compound; symmetry; case; method; remark; result; experiment
MgCdW2O8; P2; on the lattice of MgZnW2O8; revTPSS; -; calculated smallest direct gap 3.225 eV; -
hexagonal La2O3; No. 164; -; DFT (PBE); -; energy relative to the Ia-3 structure 24.44 meV/atom; -
BaCoSO; No. 63; [010] axis strained uniaxially by +2.25%; DFT (PBEsol); doubtful; spin polarisation near the Fermi level -49.27 %; -
ScAl3N4; No. 8; -; DFT (PBEsol); -; static dielectric constant 10; Al0.75Sc0.25N (wurtzite, P63mc): static permittivity 12.5 (film, along c, impedance spectroscopy)
GaAlNP; P3m1; -3% biaxial strain in the (0001) plane; PET-OMat-S+D3(BJ) (machine-learned potential); -; lowest optical phonon at the zone centre (negative if imaginary) 74.55 cm⁻¹; -
PTeAsSe2; -; free-standing 2D crystal; LAK; doubtful: the gap is so narrow that the bands may be crossed or inverted; calculated band gap 0.1 eV; -
Pb6OTe5; C2/m; +2.4% biaxial strain in the (001) plane; DFT (PBEsol); -; calculated smallest direct gap 0.544 eV; -
TbGaAs; No. 187; -; MACE-MPA-0 (machine-learned potential); -; lowest optical phonon at the zone centre (negative if imaginary) 50.80 cm⁻¹; -
Hf5ZrN6; No. 187; at a pressure of 16 GPa; WC; -; density of states within about 0.4 eV of the Fermi level 0.239 states/eV per atom; -
TiVSi4; No. 38; (010)-plane biaxial strain: +1.2%; DFT (PBEsol); doubtful: the k-mesh, or the interpolation on it, may be too coarse; density of states within about 0.2 eV of the Fermi level 0.506 states/eV per atom; -
TaNbP2; Pmm2; Pmm2 order with 38% unlike pairs; PET-OMAD-S (machine-learned potential); -; formation energy -1.1 eV/atom; -
HfSi5Ge6; No. 8; -; WC; -; formation energy 0.2 eV/atom; -